Calculated properties

* PtZn2 (space group Cmcm): DFT-r2SCAN mean Bader basin volume (Pt) 19.7 Å³, mean Bader basin volume (Zn) 11.3 Å³
* LiAg3Np2S6 (space group C2/m): DFT-r2SCAN volume 20.9 Å³/atom
* HfZr12Zn3 (space group P4/mmm): DFT-r2SCAN elastic constant (C11) 137 GPa, elastic constant (C12) 77.2 GPa, elastic constant (C13) 72.6 GPa, elastic constant (C33) 139 GPa, elastic constant (C44) 55.0 GPa, elastic constant (C66) 64.4 GPa
* La6FeBi2 (space group P-62m): r2SCAN+rVV10 energy of formation -0.53 eV/atom
* Al4SiC4 (space group P63mc): DFT-HSE06 theoretical band gap 1.93 eV; vs experimental value: band gap = 2.4 eV (hexagonal, single crystal, UV-Vis-NIR transmittance)
* Ca2Co5B4 (space group Fmmm): DFT-r2SCAN unscreened plasma energy of free electrons 2.94 eV, least unscreened plasma energy over polarisations 2.70 eV, lowest plasmon 16.41 eV, sunlight absorbed by an opaque piece 48 %, daylight through a 10 nm film 30 %, width of hyperbolic range 0.00 eV
* Ti3Ni2IrGa3 (space group P-62m): DFT-r2SCAN nearest neighbours (Ni–Ga) 2.48 Å, nearest neighbours (Ir–Ga) 2.58 Å, nearest neighbours (Ti–Ni) 2.66 Å
* YPdIn4 (space group Cmcm): DFT-r2SCAN unscreened plasma energy of free electrons 4.13 eV, least unscreened plasma energy over polarisations 3.17 eV, lowest plasmon 11.94 eV, plasmonic quality −ε1/ε2 at 633 nm 0.24, sunlight absorbed by an opaque piece 34 %, daylight through a 10 nm film 16 %